Computed values

In experiments on Nd2O7Ti2 (P21), the volume is 12.26 Å³/atom (293 K, diffraction).
Task: estimate the PBE0 result for monoclinic Nd₂O₇Ti₂ (P2₁).
Answer: volume 12.3 Å³ per atom

Task: estimate the r2SCAN+D3 result for galaxite (Al₂MnO₄) (remark: D3 may have made this false; in its own antiferromagnetic order).
Answer: magnetic moment 0.00 μB per atom

Q: What does PBE0 give for vacancy-ordered double perovskite Cs₂I₆Sn (remark: without LO-TO splitting)?
A: The highest zone-center phonon is 163 cm⁻¹.

Task: estimate the r2SCAN0 result for EuF3 (Pnma).
Answer: spin moment of Eu 5.91 μB

Experiment gives Br3Mo (Pmmn) a = 6.077, b = 11.442, c = 6.605 Å (298 K, diffraction, on the paper's own axes).
Task: estimate the SCAN result for Br₃Mo (Pmmn).
Answer: lattice constant a 6.194 Å, lattice constant b 11.704 Å and lattice constant c 6.755 Å

Experiment gives ZnMoO4 (P-1) an optical gap of 3.96 eV (roughly, as the cut-off of a 2 mm thickness, at an unstated temperature, by optical transmission, on a single crystal).
Task: estimate the r2SCAN0 result for ZnMoO4 (P-1).
Answer: computed band gap 6.37 eV

Measurements on B4Mn3 (Immm) find a = 2.96, b = 3.032, c = 12.86 Å (diffraction, on the paper's own axes).
Task: estimate the AM05 result for B₄Mn₃ (Immm).
Answer: lattice constant a 2.930 Å, lattice constant b 2.917 Å and lattice constant c 12.556 Å

Q: What does DFT (LDA) give for rocksalt CsH (Fm3̄m)?
A: The elastic constant C33 is 33.7 GPa, the elastic constant C44 is 4.7 GPa and the elastic constant C66 is 4.7 GPa.

Experiment gives O4Os (C2) a volume of 16.43 Å³/atom (diffraction).
Task: estimate the SCAN result for O₄Os (C2/c).
Answer: volume 15.7 Å³ per atom

As measured, AlAs (F-43m) has a shear modulus of 44 GPa, a Poisson's ratio of 0.3 (zincblende) and a C44 of 57.2 GPa (zinc blende, 300 K).
Task: estimate the DFT-r2SCAN result for zinc-blende AlAs (F-43m).
Answer: isotropic shear modulus 45.3 GPa, isotropic Poisson's ratio 0.251, elastic constant C44 58.6 GPa and elastic constant C66 58.6 GPa

Q: What does optB88-vdW give for Pd(IO3)2 (Pbca)?
A: The formation energy is -0.41 eV per atom.

Experimentally, GdO4V (I41/amd) has a volume of 13.86 Å³/atom (293 K, diffraction).
Task: estimate the vdW-DF3-opt2 result for zircon-type GdO₄V.
Answer: volume 13.8 Å³ per atom